Simulation summary

compound, symmetry, case, method, remark, result, measured
C3Hf2NZr2, #166, -, PBE, -, D(E) averaged from about 0.2 eV below to about 0.2 eV above EF 0.145 states/eV per atom, -
ordered In0.5Ga0.5N, #156, -3% uniaxial strain along [1-100], GFN1-xTB (tight binding), without LO-TO splitting, highest optical phonon frequency at Γ 471 cm⁻¹, -
Ag2GeMgS4, #42, -, PBEsol, -, mean atomic volume 21.8 Å³/atom, -
O9Pb3Ti2Zr, #65, at 3 GPa, LDA+U, -, calculated smallest direct gap 2.459 eV, -
HfZrSe6, -, "sheet, +1% biaxial strain in its plane", PBEsol, -, E_strain 1.696 meV per atom; mean in-plane 2D stress (positive = tensile) 1.159 N/m, -
CdIn2S4, I-4, -, r2SCAN, -, mean atomic volume 26.2 Å³/atom, CdIn2S4 (Fd-3m): volume = 22.48 Å³/atom (diffraction)
Co2Cu2IrPt, #156, +1% uniaxial strain along [0001], SevenNet-l3i5 (machine-learned potential), -, "E_strain 1.033 meV per atom; uniaxial stress (+ tensile, − compressive) 2.585 GPa", -
Y2O3, P-421c, -, r2SCAN, -, average electron effective mass 0.53 m_e, -